Calculated properties

Q: What does revTPSS give for LaRu2Sb2 (I4/mmm)?
A: The density of states within about 0.2 eV of the Fermi level is 0.491 states/eV per atom.

Task: estimate the HSE06 hybrid DFT result for Cd3Zn3SeTe5 (P3m1).
Answer: lowest optical phonon at the zone centre (negative if imaginary) 21.44 cm⁻¹

Q: What does RS-DDH+SOC give for ordered Cs0.4Li0.6I (#12)?
A: The theoretical band gap is 5.62 eV.

Task: estimate the HSE06 hybrid DFT result for ordered Sc0.75Al0.25N (#139) ((001) in-plane biaxial strain of +1%, no out-of-plane cell relaxation).
Answer: theoretical band gap 1.43 eV

Task: estimate the DFT-LDA result for Fe7Pd intermetallic (#229).
Answer: density of states within about 0.2 eV of the Fermi level 1.191 states/eV per atom, spin polarisation near the Fermi level 4.10 % and largest spin moment on one atom 2.315 μB

As measured, Si2N2O (Cmc21) has a volume of 11.76 Å³/atom (diffraction).
Task: estimate the PET-MAD-S 1.6 (machine-learned potential) result for sinoite (Si2N2O).
Answer: volume 11.9 Å³/atom

Q: What does LDA+U give for LiVO2 (P63/mmc)?
A: The volume is 7.9 Å³/atom.

Q: What does AM05 give for SrLiSb (P-6m2)?
A: The lowest optical phonon at the zone centre (negative if imaginary) is 84.97 cm⁻¹.

Experimentally, GaP0.6As0.4 (alloy, F-43m) has a smallest direct gap of 2.16 eV (polycrystal, 1e+17 carriers per cm³, 300 K, electroreflectance).
Task: estimate the HSE06 hybrid DFT result for Ga5P3As2 (Imm2).
Answer: theoretical smallest direct gap 2.192 eV

Q: What does HSE06 hybrid DFT give for ordered AlP0.5Sb0.5 (#160) ((0001)-plane biaxial strain: +1.2%)?
A: The theoretical smallest direct gap is 1.012 eV.

Q: What does DFT (PBEsol) give for Ga4Te5S (Cm)?
A: The formation energy is -0.32 eV/atom.

Task: estimate the r2SCAN meta-GGA result for ordered HgSe0.75Te0.25 (#160).
Answer: lattice constant a 4.443 Å, lattice constant c 43.52 Å, density 7.814 g/cm³ and mean distance to the nearest neighbour 2.693 Å

Q: What does r²SCAN+D3(BJ)-ATM+SOC give for Pt6MgAl intermetallic (#225)?
A: The theoretical band gap is 0.00 eV.

Q: What does DFT (PBEsol) give for Ti3Ni (P4/mmm)?
A: The formation energy is -0.21 eV/atom.

Task: estimate the rVV10 result for Pt2ZrS3Se3 (#156).
Answer: elastic constant C44 20.78 GPa and Poisson's ratio (Hill average) 0.231

Q: What does r2SCAN meta-GGA give for WTaSi2C4 (#156)?
A: The lattice constant a is 3.167 Å, the lattice constant c is 10.97 Å, the density is 8.173 g/cm³ and the mean distance to the nearest neighbour is 1.945 Å.